Ca3SiO (Imma): theory against experiment

Band gap: calculated: r2SCAN+D3(BJ) 0.26 eV; HLE16 0.37 eV; mBJ 0.48 eV; M06-SX 0.67 eV; HSEsol 0.56 eV; GW (G0W0 from r2SCAN) 0.83 eV; B3LYP 0.99 eV; ωB97X 4.07 eV; PBE 0.15 eV; r2SCAN 0.32 eV; HSE06 0.62 eV; MS-B86bl 0.51 eV; r2SCAN+rVV10 0.24 eV; PBEsol 0.00 eV | lab: 0.87 eV (powder, diffuse reflectance)